Computed values

DFT (PBEsol) run on chalcopyrite magnesium silicon arsenide finished: average volume per atom = 23.4 Å³ per atom
HISS run on AuRb5O2Te (P4/mmm) finished: calculated lowest direct band-gap energy E_dir = 2.830 eV, Hill-averaged shear modulus GH = 10.29 GPa, modulus of elasticity (Hill average) = 26.80 GPa, C11 = 40.33 GPa, C12 = 9.00 GPa, C13 = 14.64 GPa
hybrid DFT (HSE06) run on BeZnSnPbP4 (I-4) finished: average volume per atom = 21.7 Å³ per atom
rVV10 run on AsSbSeTe2 (C2/m) finished: average volume per atom = 30.1 Å³ per atom
DFT (r2SCAN) run on Sn2CSi (R3m) (remark: without LO-TO splitting) finished: top zone-centre optical mode = 781 cm⁻¹
r2SCAN+SOC run on ZrMo2O8 (zirconium molybdate) (Pmn21), uniaxial strain ε = +1% along [001] finished: strain energy Es = 0.494 meV atom⁻¹, applied uniaxial stress (σ > 0 for tension) = 0.858 GPa
hybrid DFT (HSE06) run on Ba8Si3GeO16 (Pm) finished: highest phonon frequency at q = 0 for the cell used in the calculation = 931.2 cm⁻¹, ΔH_mix relative to Ba2SiO4 (Pnma) and Ba2GeO4 (Pnma) = 2.117 meV atom⁻¹
PET-MAD-S 1.6 (machine-learned potential) run on V3ZrN4 (I4/mmm) (remark: without LO-TO splitting) finished: top zone-centre optical mode = 634 cm⁻¹
hybrid DFT (HSE06) run on Ag2Sr2AsPO8 (Amm2) finished: calculated bandgap energy = 3.41 eV
DFT (PBEsol) run on TaSi2C3 (Imm2) (remark: without LO-TO splitting) finished: top zone-centre optical mode = 766 cm⁻¹
DFT (PBEsol) run on Rh3Ru (Pm-3m), on the lattice of Rh3Co (remark: without LO-TO splitting) finished: top zone-centre optical mode = 250 cm⁻¹
DFT (r2SCAN) run on In4ScN5 (I-4m2) finished: formation enthalpy = -0.44 eV atom⁻¹
PET-OMAD-S (machine-learned potential) run on RbNa2YCl6 (R3) finished: C44 = 7.31 GPa, ν (Hill average) = 0.334, polycrystalline longitudinal elastic wave velocity vl = 3.164 km s⁻¹, vt (polycrystal) = 1.581 km s⁻¹, Debye temperature ΘD from the average sound velocity = 172.6 K
DFT (r2SCAN) run on PdV5 (Cmmm), uniaxial strain ε = -0.75% along [001] (remark: without LO-TO splitting) finished: top zone-centre optical mode = 294 cm⁻¹
DFT (PBEsol) run on AgCuTlCsBr3Cl (P1) finished: electron effective mass = 1.80 mₑ
DFT (r2SCAN) run on GaCo3Sc2 (R-3m), uniaxial strain ε = -1% along [1-100] (remark: without LO-TO splitting) finished: top zone-centre optical mode = 342 cm⁻¹
PET-OMat-S (machine-learned potential) run on YAsTe (P4/nmm), at 4.5 GPa finished: average volume per atom = 23.7 Å³ per atom
PBE0-1/3+SOC run on KBrF2 (P63/mmc) finished: calculated bandgap energy = 5.80 eV
DFT (PBEsol) run on NaRbTeCl6 (P312), uniaxial strain ∥ [1-100]: -3.6%, transverse dimensions constant finished: average electronic part of the relative permittivity = 2.968, long-wavelength index of refraction (isotropic average) = 1.723
hybrid DFT (HSE06) run on Ti3ZrO2S2 (P3m1) finished: average volume per atom = 12.6 Å³ per atom
DFT (PBEsol) run on B2 MnZn (Pm-3m) finished: average volume per atom = 12.7 Å³ per atom; vs lab value: volume 14.47 Å³/atom (diffraction)
MACE-MPA-0 (machine-learned potential) run on MoAl (Pmma) (remark: without LO-TO splitting) finished: top zone-centre optical mode = 287 cm⁻¹
hybrid DFT (HSE06) run on MgCd2AsClI2 (Pm) finished: formation enthalpy = -0.87 eV atom⁻¹
PET-OMat-S (machine-learned potential) run on HfNbInAl (P4mm) finished: compression modulus = 120 GPa
LDA (VWN) run on GaHf4Si (I422) finished: calculated bandgap energy = 0.00 eV
hybrid DFT (HSE06) run on SrF2 (P-62m) finished: calculated bandgap energy = 9.04 eV
DFT (r2SCAN) run on MoCaB4 (P6/mmm) finished: average volume per atom = 10.0 Å³ per atom
vdW-DF3-opt2 run on Mo3STe5 (P3m1) finished: average volume per atom = 24.1 Å³ per atom
LAK run on γ-silicon nitride (Fd-3m), uniaxial strain ε = +0.8% along [001] finished: average volume per atom = 8.3 Å³ per atom; vs lab value: unstrained Si3N4 (P63/m): volume 10.39 Å³/atom (200 K, diffraction)
rSCAN run on TiYN (P4/nmm) (remark: doubtful: it includes the strain energy of another functional's geometry) finished: formation enthalpy = -1.31 eV atom⁻¹
PET-OMAD-S (machine-learned potential) run on orthorhombic iron diselenide, biaxially strained by +1% in the (010) plane finished: mean κ_lat (T = 300 K) = 23.27 W m⁻¹ K⁻¹, lattice thermal conductivity (κxx + κyy + κzz)/3 at 300 K with one isotope per element = 26.99 W m⁻¹ K⁻¹; vs lab value: unstrained FeSe2 (Pnnm): thermal conductivity 7.96 W/(m K) (polycrystal, 99.7% dense, 300 K, less the electrons' part, laser flash)
MACE-MPA-0 (machine-learned potential) run on Ge2BiAsTe5 (Cm) (remark: without LO-TO splitting) finished: top zone-centre optical mode = 173 cm⁻¹